DFT results

r2SCAN predicts that the (100) CsCl-type LiPd surface has a specific surface energy of 1.24 J/m².
r2SCAN gives monoclinic Li₅Cr₃O₇ [#11] a maximum magnetic moment on an individual atom of 2.39 μ_B, a magnetization of 0.00 T and an energy gain of the FM state over the most stable alternative spin configuration of -49 meV per magnetic atom.
LDA predicts that I/OH-functionalized Si(111) (I:OH = 2:1, ε = −1%) (remark: counted from the hydrogen-terminated face) has a surface stress increment of -0.580 N/m.
RPBE predicts that the (210) cubic CoNiAl₂ surface [#225] has an Ead of Cl using RPBE of -1.59 eV, a ΔE_OH* (RPBE) of -1.33 eV and a DFT-RPBE adsorption energy of atomic chlorine minus that of OH of -0.26 eV.
Experimentally, NiZn (P4/mmm) has a volume of 12.19 Å³/atom (diffraction). r2SCAN predicts that tetragonal NiZn has an average volume per atom of 11.6 Å³ per atom.
Measurements on CdI2 (P-3m1) find a formation enthalpy of -48 kcal/mol (CdI2 type, 298 K). rev-vdW-DF2 gives 2H-CdI2 [P-3m1] a formation energy from the elements of -0.57 eV per atom.
r2SCAN predicts that tetragonal Pt₂Si has a net magnetization of 0.00 Bohr magnetons per atom.
r²SCAN+rVV10 gives trigonal K₂PtF₆ [#164] a D_calc of 5.05 g/cc, an E_compound − E_competing phases of -79 meV per atom and a cohesion energy of 3.89 eV per atom.
r²SCAN predicts that ZnTe doped to 10^19.1 cm⁻³ with phosphorus and grown at 1000 °C with the anion chemical potential a fraction 0.4 of the way from the anion-poor to the anion-rich limit (remark: in holes, at the solubility limit) has a log₁₀ of the upper limit on doping in cm⁻³ of 20.26.
the study of a defect (r²SCAN+rVV10, against HSE06's band edges, with one trapped carrier's self-interaction removed) gives In_Sn in orthorhombic ThSnSe₃ [#62] a formation energy of the defect with the Fermi level at mid-gap, under growth conditions that favour it of 0.51 eV, a peak emission energy Eem of 0.87 eV and a classical capture barrier height in the configuration coordinate diagram of 0.43 eV.
r²SCAN+rVV10 predicts that CLYC (Cs₂LiYCl₆) has a STH binding energy of 0.67 eV and a hole polaron level depth (ε_pol − E_VBM) of 2.34 eV.
HSE06 predicts that Tl2AlBO4 [R3] has a calculated Eg^dir of 4.11 eV, a D_calc of 8.20 g/cc and an E_compound − E_competing phases of 152 meV per atom.
PBE with harmonic solubility and trapping predicts that hydrogen in copper with 1000 ppm of titanium at 275°C has a log10 of the apparent Sieverts constant in mol m⁻³ Pa^(−1/2) of -4.57.
r²SCAN+rVV10 predicts that PbBr2 [P-3m1] has a net magnetization of 0.00 Bohr magnetons per atom.
r2SCAN predicts that calcite CaCO₃ [#167] has a calculated Eg^dir of 5.91 eV.
r²SCAN+rVV10, against HSE06's band edges gives interstitial H in Ba2YGaTe5 [Cmc21] an EC − ED of 0.10 eV, an acceptor level position above Ev of 0.99 eV and a depth of the deepest CTL from the closest band edge of 0.10 eV.
HSE06+D3 predicts that monoclinic Na₂PbHg₃Cl₁₂ [#10] has a net magnetization of 0.00 Bohr magnetons per atom.
r2SCAN predicts that the (0001) surface of NaLa5H5S4 [R3m] has a specific surface energy of 0.53 J/m².
HSE06, with the vacuum from r²SCAN+rVV10 predicts that the (010) orthorhombic SrBiO₂Cl surface [#63] has a HSE06 ionisation potential (IP) of 6.60 eV and an electron affinity χ calculated with HSE06 of 2.09 eV.
r2SCAN predicts that Li2TeO4 [P2/c] has a formation energy from the elements of -1.67 eV per atom.
PBEsol gives Si: silicon with 3 C, 1 O and 1 H added, in charge state −1, structure 714855 an energy change from the start of -2.54 eV.
PBE gives the (0001) surface of LaThTc3Os [P-3m1] a specific surface energy of 1.32 J/m².
RPBE gives the (101) orthorhombic PmIr₃Si₂ surface [#74] a ΔE_CH₃* (RPBE) of 0.47 eV.
r2SCAN predicts that GaN: GaN with 3 F added and 1 Ga removed, in charge state +1, structure e52953 has an energy change from the start of -0.54 eV.
r²SCAN+rVV10 gives tetragonal LaIrGe [#129] an average volume per atom of 21.8 Å³ per atom.
PBE predicts that LaY [P-6m2] has an average volume per atom of 35.1 Å³ per atom.
r²SCAN+rVV10 predicts that HfGe2N4 [P-3m1] has a D_calc of 7.59 g/cc, an E_compound − E_competing phases of 64 meV per atom and a cohesion energy of 5.59 eV per atom.
r2SCAN predicts that cubic ZrAu₂Zn [#225] has an average volume per atom of 17.8 Å³ per atom.
HSE06 predicts that monoclinic RhBr₃ [#12] has a calculated Eg^dir of 2.64 eV.
PBE gives monoclinic Pt₉Au₃Cd₄ [#6] a D_calc of 17.14 g/cc, an E_compound − E_competing phases of 33 meV per atom, a cohesion energy of 4.02 eV per atom and a density of states at the Fermi energy of 0.56 per eV per atom.
r²SCAN+rVV10 predicts that the (100) orthorhombic LiBa₂LuSi₂ surface [#49] has a work function φ of 1.89 eV.
r2SCAN predicts that the (001) orthorhombic TiMo₂Si₆ surface [#21] has a r2SCAN E_ads(H₂, molecular) of -0.68 eV.